Q: What does GGA-PBE give for the point defect Bi(Mg) in La4MgOS6 [P6_3mc] (1/4 substitution)?
A: The lattice parameter along the a axis is 9.544 Å, the cell parameter along the c axis is 6.946 Å, the avg. dopant–NN distance (6 neighbors) is 2.894 Å and the volume change per atom is 1.366 %.

Q: What does vdW-DF-C09 give for β-anhydrous magnesium chloride [P-3m1]?
A: The volume is 22 A^3/atom.
In the lab, MgCl2 (P-3m1) shows a volume of 22.68 Å³/atom (diffraction).

Task: estimate the GGA-PBEsol result for a (001) slab of δ-hafnium(III) nitride (11.2 Å thin film).
Answer: mean NN distance 2.216 Å, slab thickness between the outermost nuclei 9.194 Å and separation of the closest pair of atoms 2.159 Å

Task: estimate the GGA-PBEsol result for Pb substituting for In (site 1 of 2) in CaIn2Si2 [P4mm] (12.5% Pb).
Answer: avg. dopant–NN distance (10 neighbors) 3.307 Å and volume change per atom -0.060 %

Task: estimate the GGA-PBE result for a (11-20) slab of HfMoN2 [P-6m2] (3.6 Å thin film).
Answer: surface formation energy 1.4 J m-2

Q: What does GGA-PBEsol give for the (10-10) surface of TiReSi [P-62m] (13.7 Å film)?
A: The mean NN distance is 2.480 Å, the slab thickness between the outermost nuclei is 11.94 Å and the separation of the closest pair of atoms is 2.385 Å.

Task: estimate the PET-OMat-S (machine-learned potential) result for a (11-20) slab of PbCdTe2 [R-3m] (8.8 Å thin film).
Answer: surface formation energy 0.1 J m-2

Task: estimate the GGA-PBE result for a (0001) slab of tantalum digermanide [P6_222] (17.9 Å thin film).
Answer: E_vac − EF 4.5 eV

Task: estimate the r²SCAN result for K6MnCl8 [Fm-3m].
Answer: magnetic moment per atom 0.3 μB/atom

Task: estimate the GGA-PBE result for titanium orthosilicate [C2].
Answer: calculated largest eigenvalue gap in the neighborhood of the Fermi level 3.546 eV and calculated energy gap between occupied and unoccupied states 3.546 eV

Q: What does GGA-PBEsol give for In substituting for W in a sheet of WSeTe (1 in 12)?
A: The maximum local spin moment is 0.078 μ_B.

Task: estimate the MACE-MPA-0 (machine-learned potential) result for Ga2AlP3 [Cc].
Answer: formation energy per atom -0.5 eV per atom

Q: What does PBE+D3(BJ) give for a sheet of GaAlTe2 [P3m1] (3 layers) (remark: doubtful)?
A: The E_vac − E_CBM is 4.0 eV.

Q: What does GGA-PBE give for MgCdZn2S4 [R3m]?
A: The elastic modulus C13 is 38.24 GPa, the elastic modulus C33 is 112.2 GPa and the elastic modulus C44 is 20.02 GPa.

Q: What does r²SCAN give for Sc3Al2InN6 [Cm]?
A: The ρ_calc is 4.980 g/cc, the mean NN distance is 2.097 Å, the lattice parameter along the a axis is 16.08 Å, the unit-cell edge length b is 3.114 Å, the cell parameter along the c axis is 5.470 Å and the β (conventional cell) is 109.3 °.

Task: estimate the GGA-PBE result for a (111) slab of AuIn2 [Fm-3m] (7.5 Å thin film).
Answer: density of states N(E) averaged over approximately EF ± 0.2 eV 0.430 states/eV per atom

Q: What does DFT-LDA give for ordered CdS0.25Te0.75 [Pmm2]?
A: The ρ_calc is 5.864 g/cc, the mean NN distance is 2.645 Å, the lattice parameter along the a axis is 4.431 Å, the unit-cell edge length b is 8.886 Å, the cell parameter along the c axis is 6.218 Å and the avg. distance from Te to its 4 NNs is 2.770 Å.

Task: estimate the PET-OMat-S (machine-learned potential) result for GeBi2Te4 [R-3m] (remark: doubtful: it includes the strain energy of another functional's geometry).
Answer: formation energy per atom -0.2 eV per atom
Measurements on it find a formation enthalpy of -149.8 kJ/mol (powder, 298 K, EMF of concentration cells).

Task: estimate the GGA-PBEsol result for a (010) slab of AuCuSn8 [C222] (5.8 Å thin film).
Answer: surface formation energy 0.4 J m-2

Task: estimate the PBE+D3(BJ) result for a sheet of MoSTe [R3m] (1 layer) (remark: doubtful).
Answer: ionization potential 5.9 eV

Q: What does vdW-DF2 give for a (110) slab of AuCu2Al [Pmmm] (8.8 Å thin film)?
A: The surface formation energy is 0.7 J m-2.

Q: What does GGA-PBE give for a (001) slab of monoclinic zirconium(IV) oxide [P2_1/c] (5.3 Å thin film)?
A: The calculated bandgap is 3.9 eV.
Measurements on bulk ZrO2 (P21/c) find a band gap of 5.5 eV.

Q: What does optB88-vdW give for the (010) surface of Y4InN5 [Immm] (7.3 Å film)?
A: The E_vac − E_CBM is 2.9 eV.

Task: estimate the HSEsol result for a (101) slab of indium(II) telluride [I4/mcm] (10.8 Å thin film).
Answer: ionization potential 4.3 eV

Q: What does DFT-LDA give for MgZn2Al2Si3N8 [Pm]?
A: The formation energy per atom is -1.3 eV per atom.

Task: estimate the PBEsol+D3(BJ) result for the neutral point defect V(Bi) in cubic trisodium bismuthide (32-atom simulation cell).
Answer: calculated energy gap between occupied and unoccupied states 0.000 eV

Task: estimate the PET-OMAD-S (machine-learned potential) result for a (11-20) slab of AlB3P2As2 [R3m] (3.4 Å thin film).
Answer: surface formation energy 0.9 J m-2

Q: What does GGA-PBEsol give for the (110) surface of CoCu2 [I4/mmm] (6.9 Å film)?
A: The calculated bandgap is 0.0 eV.

Task: estimate the DFT-LDA result for a sheet of ZrTiSe4 [P2/m] (1 layer).
Answer: formation energy per atom -1.2 eV per atom

Q: What does DFT-LDA give for a 2D sheet of Zr3ClF5 (remark: doubtful: it includes the strain energy of another functional's geometry)?
A: The alloy formation energy referenced to the corresponding ZrCl2 and ZrF2 sheets is -3.450 meV/atom.

Task: estimate the GGA-PBE result for a (001) slab of ZrVP [Pnma] (11.7 Å thin film) (remark: doubtful: it includes the strain energy of another functional's geometry).
Answer: surface formation energy 2.3 J m-2

Task: estimate the GGA-PBEsol result for the point defect Sc(Gd) in GdY5 [Amm2] (with 25% scandium).
Answer: density of states N(E) averaged over approximately EF ± 0.4 eV 1.702 states/eV per atom, spin polarisation near the Fermi level -5.35 %, M_tot per cell 23.13 μ_B and maximum local spin moment 7.294 μ_B